Simulation summary

We ran HSE06@PBE on antifluorite Be2C and found that its calculated E_g (direct) is 5.084 eV.

When orthorhombic S3TeW2 [Pmc2_1] (-1.2% uniaxial strain along [100]) is calculated with DFT-PBE, the calculated E_g (direct) is 1.203 eV.

When an atomically thin sheet of BiInSe3 is calculated with HSE06@PBE, the calculated E_g (direct) is 1.095 eV.

When tetragonal CuI (+2% uniaxial strain along [110]) is calculated with GW (G₀W₀@PBE), the calculated E_g (direct) is 2.275 eV. Experimentally, unstrained CuI (γ, zincblende, F-43m) has a band gap of 3.12 eV (direct).

We ran DFT (LDA) on an atomically thin sheet of HfS4Zr (+3.6% uniaxial strain along a shortest lattice vector) and found that its calculated E_g (direct) is 1.172 eV.

We ran HSE06@PBE on monoclinic O7Ta2Zn2 [C2/m] and found that its calculated E_g (direct) is 5.423 eV.

We ran DFT-PBE on tetragonal Al2BaHfO6 [P4/mmm] (at 5 GPa) and found that its calculated E_g (direct) is 2.528 eV.

We ran DFT-PBE on LiO4I [I41/a] and found that its calculated E_g (direct) is 2.245 eV.

When CdZnGa4O8 [F-43m] is calculated with r2SCAN+rVV10, the calculated E_g (direct) is 2.595 eV.

We ran HSE06@PBE on hexagonal As4IKO6 [P6/mmm] (+1% biaxial strain in the (0001) plane) and found that its calculated E_g (direct) is 3.664 eV.

When Zn2InAlO5 [P63/mmc] (+2% biaxial strain in the (0001) plane, other dimensions held) is calculated with r2SCAN+rVV10, the calculated E_g (direct) is 2.030 eV.

When rhombohedral LiS2Sc [R-3m] (-1% biaxial strain in the (0001) plane) is calculated with DFT-HSE06, the calculated E_g (direct) is 3.623 eV.

When HgCd2S2Se [P3m1] (-0.8% biaxial strain in the (0001) plane) is calculated with PBE+D3, the calculated E_g (direct) is 0.228 eV.

We ran vdW-DF-cx on W2Mo2S7Se [P3m1] (-1.5% biaxial strain in the (0001) plane) and found that its calculated E_g (direct) is 1.786 eV.

When zinc-blende ZnSe [F-43m] is calculated with HSE06@PBE, the calculated E_g (direct) is 2.371 eV. In the lab, it shows a band gap of 2.6 eV (300 K).

When rhombohedral AlO6Sc2Y [R3] is calculated with DFT (LDA), the calculated E_g (direct) is 4.530 eV.

We ran DFT-PBE on BaPbO3 [Imma] (+0.8% biaxial strain in the (001) plane) and found that its calculated E_g (direct) is 0.266 eV.

We ran DFT-PBEsol on rock-salt AgCl [Fm-3m] and found that its calculated E_g (direct) is 3.064 eV. When it is measured, the smallest direct gap is 5.15 eV (single crystal, direct transition at zone centre).

When orthorhombic InS [Pnnm] (started as Pnnm) is calculated with DFT-HSE06, the calculated E_g (direct) is 2.343 eV. Measurements on it find a smallest direct gap of 2.58 eV (orthorhombic, single crystal, 10 K, optical absorption).

We ran DFT-PBE on orthorhombic HfO4Sn [Cmmm] and found that its calculated E_g (direct) is 2.420 eV.

We ran DFT (LDA) on orthorhombic PbTe [Cmcm] and found that its calculated E_g (direct) is 0.864 eV. Measurements on PbTe (rocksalt, Fm-3m) find a smallest direct gap of 0.32 eV (300 K, direct).

We ran HSE06@PBE on orthorhombic Li2O5Sn2 [Ccc2] and found that its calculated E_g (direct) is 3.585 eV.

We ran GW (G₀W₀@PBE) on rhombohedral AsBrMg2 [R3m] (at 2 GPa) and found that its calculated E_g (direct) is 0.876 eV.

We ran rSCAN on orthorhombic LiNaO6Ta2 [Cmmm] and found that its calculated E_g (direct) is 3.296 eV.

When alumotantite (AlO4Ta) (+1.6% biaxial strain in the (010) plane) is calculated with DFT-HSE06, the calculated E_g (direct) is 5.065 eV.

When trigonal Bi3GeSbSe7 [P3m1] is calculated with BLYP, the calculated E_g (direct) is 0.299 eV.

We ran PBEsol+D3(BJ) on tetragonal CdO2Sn [P4mm] (on the lattice of SnZnO2) and found that its calculated E_g (direct) is 0.929 eV.

We ran DFT-PBE on a sheet of ScTeCl and found that its calculated E_g (direct) is 1.498 eV.

We ran HSE06@PBE on In2GaAlO6 [P-6m2] (+1% biaxial strain in the (0001) plane) and found that its calculated E_g (direct) is 3.683 eV.

When hexagonal In2SSe [P-6m2] (+1.6% biaxial strain in the (0001) plane) is calculated with HSE06@PBE, the calculated E_g (direct) is 0.896 eV.

We ran DFT-PBE on an atomically thin sheet of BiSbSnTe4 and found that its calculated E_g (direct) is 0.837 eV.

When LaNbO4 [I41/a] (+4.5% shear strain between [110] and [001]) is calculated with DFT-PBE, the calculated E_g (direct) is 4.205 eV. When unstrained LaNbO4 (monoclinic fergusonite, C2/c) is measured, the band gap is 4.35 eV (powder, UV-vis diffuse reflectance).